In experiments on undoped Cu2ZnGeS4 (I-4), the band gap is 2.07 eV (300 K, optical transmission). With r²SCAN+rVV10, we obtain for Be_Cu (site 1 of 2) in kesterite CZGeS (substituted fraction x = 1/8) a calculated largest gap near EF of 0.909 eV and a calculated energy gap between occupied and unoccupied states of 0.000 eV.
In the lab, undoped AgGaO2 (α, delafossite, R-3m) shows a band gap of 2.38 eV. With mBJ, we obtain for Cr substituting for Ga in α-AgGaO2 [R-3m] (14.3% Cr) a calculated largest gap near EF of 1.750 eV and a calculated energy gap between occupied and unoccupied states of 1.750 eV.
With HSE06, we obtain for vanadium at the titanium position in cesium hexafluorotitanate(IV) [No. 225] (substituted fraction x = 1/4) (remark: doubtful: the cells may be in different spin or electronic states, so their differences needn't come from the stated change) a calculated largest gap near EF of 3.372 eV.
With HSE06, we obtain for Al_Cu in a sheet of copper chromium selenide (Cu2CrSe4) (substituted fraction x = 1/8) (remark: doubtful) a calculated largest gap near EF of 0.501 eV and a calculated energy gap between occupied and unoccupied states of 0.478 eV.
Calculations on V_Br[0] (next to 3 Cs and 3 K) in cesium potassium bromide (CsK2Br3) [No. 164] (24-site supercell) with HISS yield a calculated largest gap near EF of 4.766 eV, a calculated energy gap between occupied and unoccupied states of 0.360 eV, a net magnetic moment of the simulation cell (spin only) of 1 μB and a maximum atom-resolved spin moment of 0.028 μB.
With vdW-DF3-opt2, we obtain for Sb substituting for Se in Au3VSe4 [P-43m] (1 in 16) a calculated largest gap near EF of 0.321 eV and a calculated energy gap between occupied and unoccupied states of 0.000 eV.
With PBEsol, we obtain for Sr3Ga3Si2SbO14 [No. 150] a calculated largest gap near EF of 3.618 eV and a calculated energy gap between occupied and unoccupied states of 3.618 eV.
Calculations on Y2V2O7 [C2/m] with PBEsol yield a calculated largest gap near EF of 2.603 eV and a calculated energy gap between occupied and unoccupied states of 0.202 eV.